titanium tantalum oxide (TiTaO4) (P21/c)
functional: PBE
density of electronic states g(E) within roughly 0.4 eV on either side of the Fermi level: 0.464 states/eV per atom
spin polarisation in the vicinity of the Fermi level: 61.64 %
largest atomic spin magnetic moment: 0.505 μB

ordered Cd0.5Zn0.5Se(11-20) surface (R3m), 16.8-Å-thick slab
functional: HSE06@PBE
theoretical lowest direct bandgap: 1.942 eV
measured: bulk Cd0.5Zn0.5Se (alloy, F-43m): band gap = 2.1 eV (experimental value quoted from Adachi's 2009 compilation)

scandium aluminum nitride (ScAl2N3) (P3m1), neutral N vacancy defect (Vac_N) (next to 1 Al and 3 Sc), supercell of 24 atoms
functional: PBEsol
remark: doubtful: the moment doesn't fit the electron count, so bands are partly filled on this k-mesh
net spin magnetic moment per cell: 0.874 μB
largest atomic spin magnetic moment: 0.130 μB

indium nitride (InN), N-site Ge (Ge_N), 1/18 substitution
functional: SevenNet-0 (machine-learned potential)
substitution energy E_sub: 2.2 eV

In5GaAs2P4 (P1)
functional: r2SCAN+rVV10
theoretical band-gap energy: 0.8 eV

Al2Cu (P-3m1), Zn substituting for Al, 25% Zn
functional: LDA
density of electronic states g(E) within roughly 0.4 eV on either side of the Fermi level: 0.304 states/eV per atom

1T-hafnium disulfide (P-3m1), 2D sheet, number of layers: 4
functional: PBE+D3(BJ)
cleavage energy E_cl: 0.4 J/m²

V2F3Br3, 2D sheet
functional: r²SCAN
largest atomic spin magnetic moment: 1.651 μB

VNbO4 (Pmma)
functional: MACE-MPA-0 (machine-learned potential)
V/N: 19 Å3/atom

α-cristobalite SiO2 (P41212), (100) surface, 7.6 Å film
functional: PBE
conduction band minimum below the vacuum level: 2.4 eV
measured: SiO2 (amorphous): electron affinity = 0.9 eV (300 K, approximate)

tungsten chromium oxide (WCrO6) (P4/n)
functional: rev-vdW-DF2
lattice parameter a: 4.947 Å
lattice constant c: 8.413 Å
ρ: 5.352 g/cm3
average nearest-neighbor distance ⟨d_NN⟩: 1.729 Å
avg. interlayer spacing: 8.413 Å

cubic KBH4 (F-43m), (110) surface, 9.4 Å film
functional: PBE
remark: doubtful
slab thickness d between the centres of the outermost atoms: 8.982 Å

silver aluminum selenide (AgAlSe2) (I212121), Ag-site Pb (Pb_Ag), biaxial ε_∥ = -1.5% on (100), doping level 1/8
functional: PBE+D3(BJ)
remark: doubtful: it includes the strain energy of another functional's geometry
substitution energy E_sub: 1.4 eV

isoferroplatinum (Pt3Fe), (111) face, 6.7-Å-thick slab
functional: PBEsol
remark: not the ground state
net magnetic moment μ: 1.0 μB per atom

1T-TaS2 (P-3m1), sheet, 4 layers
functional: r2SCAN+D3(BJ)
density of electronic states g(E) within roughly 0.2 eV on either side of the Fermi level: 0.505 states/eV per atom

chalcopyrite copper indium diselenide(110) surface, 8.2-Å-thick slab
functional: LDA
conduction band minimum below the vacuum level: 4.5 eV
measured: CuInSe2 (I-42d): electron affinity = 4.58 eV

In3Ga3Sb2As4 (Cm)
functional: PBEsol0
remark: doubtful: the step to a band edge, which was taken from another method's bands, may not hold here
theoretical lowest direct bandgap: 0.686 eV

zirconia (ZrO2) (C2/m), Zr-site Y (Y_Zr) (site 2 of 2), 25% Y doping
functional: PBEsol
theoretical largest eigenvalue gap in the neighborhood of the Fermi level: 4.076 eV
theoretical energy of the lowest unoccupied state relative to the highest occupied state: 0.000 eV
measured: undoped ZrO2 (phase not stated): band gap = 6.0 eV (298 K)

ordered PtGe0.5Si0.5(010) surface (Pmn21), 11.6-Å-thick slab
functional: SevenNet-l3i5 (machine-learned potential)
surface energy per unit area: 0.9 J/m²

LuAu2In (Fm-3m), Cd substituting for In, 1 in 8
functional: PBE
substitution energy E_sub: 0.0 eV

IrTe2 (P-3m1), (10-11) surface, 8.6 Å film
functional: PBE
density of electronic states g(E) within roughly 0.2 eV on either side of the Fermi level: 0.706 states/eV per atom

Si3GeC2O4 (C2)
functional: PBE+D3(BJ)
mean nearest-neighbour (NN) distance of germanium for a coordination number of 4: 1.874 Å
mean nearest-neighbour (NN) distance of silicon for a coordination number of 4: 1.765 Å

hcp Co (P63/mmc), (0001) surface, 15.8 Å film
functional: MACE-MPA-0 (machine-learned potential)
surface energy per unit area: 2.3 J/m²
measured: Co (β (HCP), P63/mmc): mean surface energy = 2.1 J/m²

Ni-Al compound Ni3Al4 (C2/m)
functional: LDA
remark: doubtful: it includes the strain energy of another functional's geometry
enthalpy of formation: -0.4 eV/atom